Calculated properties

hexagonal Ta6FeAl2 in P-62m, hexagonal; SOGGA; calculated band gap 0.00 eV
PdAu in R-3m; WC; calculated band gap 0.00 eV
trigonal silver gallium sulfide in P3m1, trigonal, -3% [11-20] uniaxial strain; GW (G0W0@HSE06); calculated band gap 1.89 eV; vs experiment: unstrained AgGaS2 (chalcopyrite, I-42d): band gap = 2.76 eV
rhombohedral Ga7PAs6 in R3m, rhombohedral, lattice parameters set to Al7PAs6 values; r2SCAN+rVV10; calculated band gap 1.01 eV
BiTe in Fm-3m, +0.75% biaxial strain in the (001) plane; PBEsol+SOC; calculated band gap 0.00 eV
tetragonal Sc3Ru2Ga in P4/mmm, tetragonal; hybrid DFT (HSE06); calculated band gap 0.00 eV
NaPbTiBiO6 in F-43m; hybrid DFT (HSE06); calculated band gap 2.52 eV
tetragonal Ti2RuPt3Si4 in P-4m2, tetragonal, pressurized to 15 GPa; DFT (PBEsol); calculated band gap 0.00 eV
orthorhombic Ca3YNP2 in Immm, orthorhombic, +1.5% strain along [001], no Poisson relaxation; GW (G0W0@HSE06); calculated band gap 1.73 eV
CsTiSe2 in C2/c, -3% biaxial strain in the (100) plane; B3LYP; calculated band gap 2.02 eV
tetragonal Pb4Ga4GeS12 in P-421c, tetragonal, biaxially strained by +3.6% in the (001) plane, cell otherwise fixed; GW (G0W0@PBE); calculated band gap 3.16 eV; vs experiment: unstrained Pb4Ga4GeS12 (P-421c): band gap = 2.35 eV (optical spectrum)
monoclinic YScO4 in Cm, monoclinic; DD-r2SCANH; calculated band gap 6.21 eV